With rev-vdW-DF2, we obtain for cubic tungsten trisulfide (Pm-3m, cubic) (remark: without LO-TO splitting) a top optical phonon of 376 cm-1.

Calculations on rhombohedral LaBi₂TiO₆ (R3, rhombohedral) with PET-OMat-S (machine-learned potential) (remark: without LO-TO splitting) yield a top optical phonon of 630 cm-1.

Calculations on monoclinic CsK₄ (C2/m, monoclinic) with PBE (remark: without LO-TO splitting) yield a top optical phonon of 68 cm-1.

With MACE-MPA-0 (machine-learned potential), we obtain for orthorhombic MgCu₂ZnO₄ (Pmmm, orthorhombic) (remark: without LO-TO splitting) a top optical phonon of 458 cm-1.

Calculations on tetragonal HfNbC₂ (P4/mmm, tetragonal) with PBEsol (remark: without LO-TO splitting) yield a top optical phonon of 629 cm-1.

Calculations on tetragonal Sc₃GaN₄ (P4/mmm, tetragonal) with r2SCAN (remark: without LO-TO splitting) yield a top optical phonon of 706 cm-1.

With PET-OMat-S (machine-learned potential), we obtain for trigonal Ta₃W₃Al₂C₄ (P-3m1, trigonal) (remark: without LO-TO splitting) a top optical phonon of 688 cm-1.

Calculations on 4H-silicon carbide (P6₃mc, hexagonal) with PET-OMAD-S (machine-learned potential) (remark: without LO-TO splitting) yield a top optical phonon of 899 cm-1. In the lab, SiC (3-layer polytype, F-43m) shows a highest zone-centre phonon of 795 cm⁻¹ (Raman).

With r2SCAN, we obtain for cubic SiTi (Fm-3m, cubic) (remark: without LO-TO splitting) a top optical phonon of 399 cm-1.

With LDA, we obtain for orthorhombic In₃AlP₃Sb (Amm2, orthorhombic) (remark: without LO-TO splitting) a top optical phonon of 413 cm-1.

With PBEsol, we obtain for tetragonal SiGe₃ (P-4m2, tetragonal) (remark: without LO-TO splitting) a top optical phonon of 392 cm-1.

With MACE-MPA-0 (machine-learned potential), we obtain for rhombohedral CuZn₆O₇ (R3m, rhombohedral) (remark: without LO-TO splitting) a top optical phonon of 520 cm-1.

With r2SCAN, we obtain for hexagonal zirconium carbide (P6₃/mmc, hexagonal) (P = 10 GPa) (remark: without LO-TO splitting) a top optical phonon of 652 cm-1.

With PET-OMAD-S (machine-learned potential), we obtain for tetragonal GeSi₃ (P-4m2, tetragonal) ((100) biaxial strain, ε = +1.2%) (remark: without LO-TO splitting) a top optical phonon of 476 cm-1. When Si0.75Ge0.25 (diamond-type random alloy, Fd-3m) is measured, the highest zone-centre phonon is 502 cm⁻¹ (film, 300 K, Raman scattering).

Calculations on Mg2Pb2TeSe3 (R3m) with PBEsol (remark: without LO-TO splitting) yield a top optical phonon of 285 cm-1.

With r2SCAN, we obtain for vacancy-ordered double perovskite rubidium hexachlorostannate (Fm-3m, cubic) (+1.5% [110] uniaxial strain) (remark: without LO-TO splitting) a top optical phonon of 307 cm-1. Experimentally, Rb2SnCl6 (Fm-3m) has a highest zone-centre phonon of 318 cm⁻¹ (at room temperature, by Raman spectroscopy, on small crystals).